Formula & Space group & Case & Method & Remark & Result & lab value \\
\hline
ruthenium aluminide & No. 166 & - & SCAN & - & N(E) within ~0.4 eV of EF 0.693 states/eV per atom & - \\
rock-salt titanium carbide & - & - & PBE & - & N(E) within ~0.4 eV of EF 0.166 states/eV per atom; unscreened plasma energy averaged over polarisation directions 3.563 eV; direction-averaged resistivity scaling figure of merit (ρ0λ) 23.68 10⁻¹⁶ Ω m² & - \\
L10 PdAu & P4/mmm & - & LDA & doubtful & N(E) within ~0.4 eV of EF 0.694 states/eV per atom & - \\
NbMo & No. 221 & - & MS2 & - & N(E) within ~0.4 eV of EF 0.672 states/eV per atom & - \\
LuTiN2 & No. 123 & - & PW91 & - & N(E) within ~0.4 eV of EF 0.306 states/eV per atom & - \\
Li5Mg3 & No. 65 & - & PBEsol & - & N(E) within ~0.4 eV of EF 0.457 states/eV per atom; G_Hill 10.62 GPa; aggregate Young's modulus Y (VRH) 27.59 GPa; highest Γ-point phonon frequency of the simulation cell 345.0 cm⁻¹; ν (Hill average) 0.299; polycrystalline longitudinal sound velocity 5.746 km/s & - \\
sodium & No. 166 & - & AM05 & - & N(E) within ~0.4 eV of EF 0.475 states/eV per atom & - \\
Ti2FeRe & No. 123 & - & LDA & - & N(E) within ~0.4 eV of EF 0.661 states/eV per atom; energy of mixing ΔE_mix (reference states: TiRe and TiFe, both in space group Pm-3m) 43.50 meV/atom & - \\
osbornite (titanium nitride) & - & - & LDA & - & N(E) within ~0.4 eV of EF 0.385 states/eV per atom & - \\
HfAl3B8 & P6/mmm & - & optB88-vdW & - & N(E) within ~0.4 eV of EF 0.153 states/eV per atom & - \\
rock-salt hafnium carbide & No. 225 & - & PBE & - & N(E) within ~0.4 eV of EF 0.144 states/eV per atom & - \\
In4P3N & P-43m & - & PBEsol & doubtful & N(E) within ~0.4 eV of EF 0.062 states/eV per atom & - \\
FeAg3 & No. 221 & - & PW91 & not the ground state & N(E) within ~0.4 eV of EF 1.139 states/eV per atom; spin polarisation near the Fermi level -76.45 %; maximum atom-resolved spin moment 2.836 Bohr magnetons & - \\
TaNbN2 & P-6m2 & 1 + 1 superlattice & revPBE & - & N(E) within ~0.4 eV of EF 0.092 states/eV per atom & - \\
Hf3NbB8 & No. 191 & - & PBE & - & N(E) within ~0.4 eV of EF 0.178 states/eV per atom; energy of mixing ΔE_mix (reference states: HfB2 and NbB2, both in space group P6/mmm) 0.258 meV/atom & - \\
LiMg & No. 123 & superlattice with 1/1 periodicity & PW91 & - & N(E) within ~0.4 eV of EF 0.413 states/eV per atom; unscreened plasma energy averaged over polarisation directions 6.983 eV; Drude ħω_p (ab-plane component) 6.962 eV; intraband plasma frequency ωp (E ∥ c) 7.025 eV; direction-averaged resistivity scaling figure of merit (ρ0λ) 9.868 10⁻¹⁶ Ω m²; ρλ figure of merit for basal-plane transport 9.967 10⁻¹⁶ Ω m² & - \\
purple gold (AuAl2) & - & - & PBE & - & N(E) within ~0.4 eV of EF 0.286 states/eV per atom & - \\
vanadium & No. 229 & - & LDA & - & N(E) within ~0.4 eV of EF 1.596 states/eV per atom & - \\
AlB2-type lutetium diboride & - & - & MS2 & - & N(E) within ~0.4 eV of EF 0.260 states/eV per atom & - \\
AuAlGa & No. 216 & superlattice with 1/1 periodicity & PBE+D3(BJ) & - & N(E) within ~0.4 eV of EF 0.292 states/eV per atom; unscreened plasma energy averaged over polarisation directions 7.832 eV; direction-averaged resistivity scaling figure of merit (ρ0λ) 10.05 10⁻¹⁶ Ω m² & - \\
TiNb2B6 & No. 166 & - & PBEsol & doubtful & N(E) within ~0.4 eV of EF 0.252 states/eV per atom; energy of mixing ΔE_mix (reference states: TiB2 and NbB2, both in space group P6/mmm) -19.89 meV/atom & - \\
Ni3PtAl4 & No. 229 & - & LDA & - & N(E) within ~0.4 eV of EF 0.406 states/eV per atom; energy of mixing ΔE_mix (reference states: NiAl and PtAl, both in space group Pm-3m) 23.81 meV/atom & - \\
fcc iridium & - & - & r2SCAN & - & N(E) within ~0.4 eV of EF 0.921 states/eV per atom & - \\
Nb3Sb & No. 223 & - & PBEsol & doubtful & N(E) within ~0.4 eV of EF 0.575 states/eV per atom & - \\
SrPd2As2 & Fmmm & - & PBEsol & - & N(E) within ~0.4 eV of EF 0.418 states/eV per atom; G_Hill 37.64 GPa; aggregate Young's modulus Y (VRH) 99.47 GPa; ν (Hill average) 0.322; polycrystalline longitudinal sound velocity 4.311 km/s; isotropic aggregate VS 2.211 km/s & - \\
indium & No. 64 & - & LDA & - & N(E) within ~0.4 eV of EF 0.301 states/eV per atom & - \\
ScAu & No. 166 & - & AM05 & - & N(E) within ~0.4 eV of EF 0.828 states/eV per atom & - \\
AlB2-type titanium diboride & - & - & r2SCAN & - & N(E) within ~0.4 eV of EF 0.121 states/eV per atom & - \\
rock-salt ZrN & Fm-3m & - & PBEsol+SOC & - & N(E) within ~0.4 eV of EF 0.320 states/eV per atom & - \\
body-centered cubic niobium & - & - & PBE & - & N(E) within ~0.4 eV of EF 1.401 states/eV per atom; unscreened plasma energy averaged over polarisation directions 9.079 eV; direction-averaged resistivity scaling figure of merit (ρ0λ) 3.956 10⁻¹⁶ Ω m² & plasma energy = 7.21 eV (from infrared Drude fit, optical), product of resistivity and mean free path = 3.7 10⁻¹⁶ Ω m² (the empirical constant of Goodman and Kuhn) \\
AlB2-type scandium diboride & No. 191 & - & PBEsol & - & N(E) within ~0.4 eV of EF 0.293 states/eV per atom; G_Hill 203.0 GPa; aggregate Young's modulus Y (VRH) 455.4 GPa; C11 513.4 GPa; C12 52.57 GPa; C13 74.67 GPa & Young's modulus = 480 GPa (experiment quoted from Levchenko et al.) \\
Ir3Pt & Pm-3m & - & PBE & - & N(E) within ~0.4 eV of EF 1.210 states/eV per atom & - \\